{"formula": "VO(PO₄)", "sg": "No. 12", "xc": "r2SCAN+rVV10", "atomic volume [Å^3/atom]": 11.5, "measured": "VO(PO4) (Pnma): volume 11.87 Å³/atom (diffraction)"}
{"formula": "CoO", "sg": "No. 194", "xc": "r2SCAN+U", "formation energy from the elements [eV/atom]": -1.21, "measured": "CoO (cubic, Fm-3m): formation enthalpy -238.9 kJ/mol, or -1.238 eV/atom (298 K)"}